First-principles data

- TiMo2ReS8 [P3m1, trigonal], biaxial ε∥ = +1%, (0001) plane: PBE+D3(BJ) volume 17.7 Å³/atom
- Fe2CoPd [P4/mmm, tetragonal]: GGA-PBEsol lowest optical phonon at the zone centre (negative if imaginary) 121.5 cm⁻¹
- CsO3Cl [Pnma], +1.2% biaxial strain in the (001) plane: PET-OMat-S (machine-learned potential) volume 24.6 Å³/atom; vs lab value: unstrained CsO3Cl (R3m): volume = 19.67 Å³/atom (298 K, diffraction)
- Ti4NbN5 [R-3m, rhombohedral]: PET-OMat-S (machine-learned potential) (remark: without LO-TO splitting) top optical phonon 573 cm-1
- inverse Heusler Mn2CoGe, under uniaxial strain of -0.5% in the [001] direction: CHGNet 0.3.0 (machine-learned potential) energy relative to the unstrained cell 0.006 meV/atom, uniaxial stress, positive in tension -0.059 GPa
- TiSnS4 [P-3m1, trigonal]: PBEsol0 calculated smallest direct gap 1.943 eV
- BaVO3 [P1, triclinic]: PBE+U lattice constant a 5.750 Å, lattice constant b 5.758 Å, lattice constant c 11.80 Å
- AuCuPtSn [F-43m, cubic]: LAK calculated band gap 0.00 eV
- Ag3Cl2Br [I4/mmm, tetragonal]: GGA-PBEsol (remark: without LO-TO splitting) top optical phonon 182 cm-1
- Zn2SSe [P3m1]: GGA-PBEsol volume 20.8 Å³/atom
- Li2PtC2 [P-3m1, trigonal]: GGA-PBE density of states within about 0.2 eV of the Fermi level 0.022 states/eV per atom
- SbVS4 [P3m1, trigonal]: DFT-LDA density of states within about 0.2 eV of the Fermi level 0.526 states/eV per atom, spin polarisation near the Fermi level 38.23 %, largest spin moment on one atom 1.024 μB
- InTe-I, under uniaxial strain of -0.75% in the [110] direction: GGA-PBE lowest optical phonon at the zone centre (negative if imaginary) -85.23 cm⁻¹
- KCa2V3O10 [P4/mmm]: PBE+U lattice constant a 3.731 Å, lattice constant c 14.55 Å
- Ca2ZnCl6, sheet: GGA-PBE electron affinity 3.62 eV
- CoNi2Si6 [Immm, orthorhombic], under uniaxial strain of -1% in the [010] direction: DFT-LDA calculated band gap 0.00 eV
- BaPbZr2O6 [Pmm2, orthorhombic], (001) plane strained biaxially by -3%, remaining dimensions unchanged: MACE-MPA-0 (machine-learned potential) energy relative to the unstrained cell 30.91 meV/atom, mean in-plane stress, positive in tension -11.49 GPa
- MgPb5Se3Te3 [P3m1, trigonal]: r²SCAN+SOC hole mass (harmonic mean over directions) 0.504 m_e
- L12 TaCo3 [Pm-3m, cubic], (110) plane strained biaxially by +1.5%, remaining dimensions unchanged: GGA-PBEsol density of states within about 0.2 eV of the Fermi level 1.030 states/eV per atom, mean Fermi velocity 2.456 10⁵ m/s, energy relative to the unstrained cell 10.02 meV/atom, mean in-plane stress, positive in tension 9.188 GPa
- In2Ga3AlN6 [P3m1, trigonal], biaxial ε∥ = +0.8%, (11-20) plane: GGA-PBE lattice constant a 3.334 Å, lattice constant c 16.44 Å, density 5.806 g/cm³, mean distance to the nearest neighbour 1.988 Å, shortest distance from N to its first shell of neighbours 1.906 Å, longest distance from N to its first shell of neighbours 2.212 Å
- Rb3MgMn2F9 [P63/mmc]: r2SCAN meta-GGA largest spin moment on one atom 4.610 μB
- BiNbO4 [P-4m2, tetragonal]: GGA-PBEsol energy of formation -1.94 eV/atom
- MnZnO2 [P3m1, trigonal], biaxial ε∥ = -1.5%, (0001) plane: GGA-PBE net moment 1.24 μB/atom
- auricupride (AuCu3), under uniaxial strain of +2% in the [001] direction: GGA-PBEsol density 12.51 g/cm³, mean distance to the nearest neighbour 2.606 Å, shortest distance from Au to its first shell of neighbours 2.606 Å, longest distance from Au to its first shell of neighbours 2.642 Å, mean transverse strain -0.770 %